DFT results

1. Sb3PS2Se4 (Cm): rVV10 mean distance from P to its nearest neighbour 2.172 Å, mean distance from Sb to its nearest neighbour 2.658 Å
2. YAlCO (P63mc): MACE-MPA-0+D3(BJ) (machine-learned potential) shear modulus (Hill average) 93.52 GPa, Young's modulus (Hill average) 233.9 GPa, elastic constant C11 296.2 GPa, elastic constant C12 98.75 GPa, elastic constant C13 98.77 GPa, elastic constant C33 230.6 GPa
3. MgZnSi2N4 (I-4): GW (G0W0@HSE06) theoretical smallest direct gap 5.265 eV
4. HgTl2PbCl4 (C2/m): DFT (r2SCAN) (remark: without LO-TO splitting) highest zone-center phonon 194 cm⁻¹
5. tungsten (W) (P6/mmm): r2SCAN+SOC volume 16.3 Å³ per atom; vs expt.: W (Im-3m): volume 15.85 Å³/atom (298 K, diffraction)
6. Fe2CoGe (F-43m): PET-OMat-S (machine-learned potential) shear modulus (Hill average) 84.33 GPa, Young's modulus (Hill average) 221.8 GPa, elastic constant C11 264.2 GPa, elastic constant C12 167.0 GPa, elastic constant C44 121.9 GPa, Poisson's ratio (Hill average) 0.315
7. WMo2 (P-1), (010)-plane biaxial strain: -3%: DFT (LDA) density of states within about 0.2 eV of the Fermi level 0.587 states/eV per atom
8. Co2Al2Ge (P-3m1): HISS bulk modulus 183 GPa
9. CuAlSTe (I212121): DFT (r2SCAN) electron effective mass 0.24 electron masses
10. BaCaB2O5 (C2): DFT (r2SCAN) theoretical band gap 5.01 eV
11. CaLaPdAu (F-43m): hybrid DFT (HSE06) lowest optical phonon at the zone centre (negative if imaginary) 42.91 cm⁻¹
12. MoCu3 (P4/mmm): N12-SX theoretical band gap 0.00 eV
13. AlW3 (P4/mmm): DFT (LDA) volume 15.0 Å³ per atom
14. BeCdPb2Bi4 (I-4): SG4 formation energy 0.30 eV per atom
15. Mg5CdTeS2Se3 (Pmm2): PET-OMat-S (machine-learned potential) volume 21.4 Å³ per atom
16. RbMg4SbBi2 (P4/mmm): DFT (r2SCAN) formation energy -0.53 eV per atom